First-principles data

Task: estimate the MACE-MPA-0 (machine-learned potential) result for Ge5SnSTeSe4 (space group Cm).
Answer: volume 24.7 Å³/atom

Task: estimate the DFT (r2SCAN) result for Sr3SiS (space group Pm-3m).
Answer: volume 34.7 Å³/atom

Q: What does hybrid DFT (HSE06) give for BaSrPb4O6 (space group Amm2)?
A: The volume is 21.4 Å³/atom.

Task: estimate the DFT-PBEsol result for ZrNbInC (space group P-3m1).
Answer: volume 16.6 Å³/atom

Q: What does rev-vdW-DF2 give for PtNb2S6 (platinum niobium sulfide) (space group C2/m) (pressurized to 3 GPa)?
A: The volume is 18.0 Å³/atom.

Q: What does DFT (LDA) give for AuIn2BiSe2 (gold indium bismuth selenide) (space group I-4m2)?
A: The volume is 30.3 Å³/atom.

Task: estimate the EAM (force field) result for intermetallic W3MoCu2Al10 (space group P4/mmm) (under biaxial strain of +0.5% in the (001) plane).
Answer: volume 16.2 Å³/atom

Q: What does DFT-PBEsol give for intermetallic Ta8Li (space group I4/mmm)?
A: The volume is 17.3 Å³/atom.

Q: What does DFT (r2SCAN) give for beta-manganese(II) pyrovanadate (space group C2/m)?
A: The volume is 12.4 Å³/atom.
Experimentally, it has a volume of 12.85 Å³/atom (diffraction).

Q: What does MACE-MPA-0 (machine-learned potential) give for intermetallic TiWRuCo3 (space group R3m)?
A: The volume is 13.0 Å³/atom.

Q: What does SCAN+rVV10 give for AgP3O8 (space group C2/m)?
A: The volume is 11.4 Å³/atom.

Q: What does GFN1-xTB (tight binding) give for TaMo3S8 (tantalum molybdenum sulfide) (space group Imm2) (pressurized to 3 GPa)?
A: The volume is 16.3 Å³/atom.

Task: estimate the DFT (LDA) result for intermetallic TiNi2Zn (space group P4/mmm).
Answer: volume 11.9 Å³/atom

Q: What does DFT (r2SCAN) give for MgCd7O8 (magnesium cadmium oxide) (space group Cm)?
A: The volume is 15.8 Å³/atom.

Task: estimate the PET-OMAD-S (machine-learned potential) result for Ag8Al (space group I4/mmm).
Answer: volume 16.4 Å³/atom

Q: What does DFT (r2SCAN) give for Cr3Si-type Nb3Si (+1.6% uniaxial deformation along [001])?
A: The volume is 16.6 Å³/atom.
In the lab, unstrained Nb3Si (Pm-3m) shows a volume of 18.79 Å³/atom (diffraction).